DFT results

formula  symmetry  case  functional  theoretical bandgap energy [eV]  expt.
WMoIrCu  Pmm2  +1% uniaxial strain along [010]  vdW-DF2  0.0  -
2H-S2W  P63/mmc  [11-20], [1-100] shear strain component = +1.2%  DD-RSH-CAM  1.7  S2W (P63/mmc): band gap = 1.3 eV (single crystal, p-type)
rhombohedral AgBiSe2  R-3m  -  SCAN  0.3  AgBiSe2 (P-3m1): band gap = 0.6 eV (at an unstated temperature)
CaO4SrTi  Cmcm  in the unit cell of SrCaGeO4  PBEsol  2.0  -
alpha-quartz GeO2  P3121  -2% uniaxial strain along [0001]  HSE06  5.5  unstrained GeO2 (hexagonal, quartz type, P3121): band gap = 6.6 eV
NbPt  P2/m  [001], [010] shear strain component = +3.38%  mBEEF  0.0  unstrained NbPt (phase not stated): band gap = 0 eV (a metal, no gap)
K2PbCl4  C2/m  -  TM  3.5  -
chalcopyrite MgSiP2  I-42d  -0.5% uniaxial strain along [100]  PBEsol  1.2  unstrained MgSiP2 (I-42d): band gap = 2.2 eV